Simulation summary

Compound; Space group; System; Method; Remark; Result; measured
cristobalite-type boron phosphate; -; +1% biaxial strain in the (001) plane; r²SCAN; -; mean atomic volume 10.7 Å^3/atom; unstrained BPO4 (I-4): volume 10.38 Å³/atom (diffraction)
Cd2SrP2; P-3m1; -; PET-OMat-S (machine-learned potential); -; mean atomic volume 24.4 Å^3/atom; -
In2GaP2As; I-4m2; -; GFN1-xTB (tight binding); -; mean atomic volume 25.2 Å^3/atom; -
AlB2P2As; I-4m2; +0.5% uniaxial strain along [001]; PBEsol; -; "softest optical mode frequency at q = 0 (negative if unstable) 143.6 cm-1; Tr(κ_L)/3 at 300 K 112.1 W/m·K; basal-plane (⊥ c) lattice thermal conductivity at T = 300 K 134.9 W/m·K; isotopically pure lattice thermal conductivity κ_pure at 300 K, averaged over x, y and z 114.3 W/m·K"; -
SnPb2SSe2; I4mm; -; r²SCAN; -; formation energy from the elements -0.58 eV atom⁻¹; -
ZnSiN2 (zinc silicon nitride); R3m; -; SevenNet-l3i5+D3(BJ) (machine-learned potential); -; "elastic modulus C44 70.04 GPa; polycrystalline Poisson's ratio ν (Hill average) 0.310; polycrystalline longitudinal elastic wave velocity v_l 8.033 km/s; shear sound speed (polycrystalline) 4.216 km/s; Debye temperature from elastic wave velocities 641.5 K"; -
Ag (silver); -; at 20 GPa; PBE+D3(BJ); -; "DOS near E_F (about ±0.2 eV) 0.242 states/eV per atom; average band velocity magnitude at E_F 14.84 10⁵ m/s; unscreened plasma energy averaged over polarisation directions 9.708 eV; mean ρ_0 × λ over crystal directions 7.807 10⁻¹⁶ Ω m²"; Ag (Fm-3m) at ambient pressure: plasma energy 9.2 eV (Drude plasma energy)
AlAg; P213; -; SevenNet-l3i5 (machine-learned potential); -; mean atomic volume 16.9 Å^3/atom; AlAg (R-3m): volume 17.18 Å³/atom (diffraction)
cubic perovskite potassium magnesium hydride; -; -1.5% uniaxial strain along [111]; PBEsol; -; compression modulus 39 GPa; -
AlB2-type zirconium diboride; -; -; r²SCAN; -; "a-axis length 3.168 Å; unit-cell parameter c 3.551 Å; ρ_calc 6.073 g/cm3; mean nearest-neighbor separation 2.069 Å"; a = 3.17, c = 3.532 Å (polycrystal, X-ray diffraction), density 6.1 g/cm³ (pore-free)
Ta2ZrC3; I4/mmm; -; LDA; -; formation energy from the elements -0.76 eV atom⁻¹; -
perovskite potassium magnesium fluoride; Pm-3m; +2.4% biaxial strain in the (001) plane; PET-OMAD-S (machine-learned potential); -; "elastic strain energy 6.527 meV/atom; average in-plane stress (σ_xx + σ_yy)/2 (tensile > 0) 3.260 GPa"; -
In (indium); I4/mmm; -; r²SCAN; -; resistivity ρ at 300 K 10.3 μΩ-cm; resistivity 8.33 μΩ cm (slightly distorted fcc, 273 K, conductivity)
InAuPdGe; P3m1; -; PBE; -; "DOS near E_F (about ±0.2 eV) 0.408 states/eV per atom; average band velocity magnitude at E_F 8.103 10⁵ m/s"; -
LaCu2Si2; I4/mmm; -; rev-vdW-DF2; -; mean atomic volume 17.0 Å^3/atom; -
antifluorite sodium telluride; -; at 4 GPa; PBEsol; -; "G_VRH 11.75 GPa; Young's modulus (Voigt–Reuss–Hill average) 31.80 GPa; elastic modulus C11 49.62 GPa; elastic modulus C12 29.58 GPa; elastic modulus C44 13.06 GPa"; -
half-Heusler NiTiGe; F-43m; -; PBEsol; -; "softest optical mode frequency at q = 0 (negative if unstable) 245.9 cm-1; average high-frequency dielectric constant 21.68; Tr(κ_L)/3 at 300 K 24.25 W/m·K; isotopically pure lattice thermal conductivity κ_pure at 300 K, averaged over x, y and z 27.17 W/m·K; static refractive index n(0) averaged over directions 4.657; Δn (n_e − n_o) 0.000"; -
YS (yttrium monosulfide); Fm-3m; on the lattice of YSe; PBEsol; -; "DOS near E_F (about ±0.2 eV) 0.517 states/eV per atom; average band velocity magnitude at E_F 7.819 10⁵ m/s; G_VRH 32.34 GPa; Young's modulus (Voigt–Reuss–Hill average) 81.73 GPa; elastic modulus C11 138.7 GPa; elastic modulus C12 17.07 GPa"; "unstrained YS (Fm-3m): Young's modulus 125.5 GPa (single crystal, isotropic average of ultrasonic single-crystal elastic constants), C11 250 GPa, C12 20 GPa; unstrained YS (NaCl type, Fm-3m): shear modulus 48.88 GPa (polycrystal)"
GaScN2; R-3m; -; HSE03; -; calculated energy band gap 2.41 eV; -
Ga2AlP2Sb; I-4m2; on the lattice of Ga2AlP2As; PBEsol; -; calculated minimum direct band gap 0.535 eV; -
InBN2; P-4m2; -; LDA; doubtful: the cell and its end members may not have kept one structure; mixing energy relative to BN and InN in the F-43m structure 587.5 meV/atom; -
WZrSi; P3m1; -; PBEsol; -; mean atomic volume 17.7 Å^3/atom; -
cubic boron arsenide; F-43m; +2.25% biaxial strain in the (001) plane; PBE; -; "elastic strain energy 12.47 meV/atom; average in-plane stress (σ_xx + σ_yy)/2 (tensile > 0) 6.112 GPa"; -
rock-salt strontium sulfide; Fm-3m; at 2 GPa; PBEsol; -; "G_VRH 37.01 GPa; Young's modulus (Voigt–Reuss–Hill average) 92.56 GPa; elastic modulus C11 144.6 GPa; elastic modulus C12 20.39 GPa; elastic modulus C44 25.82 GPa"; -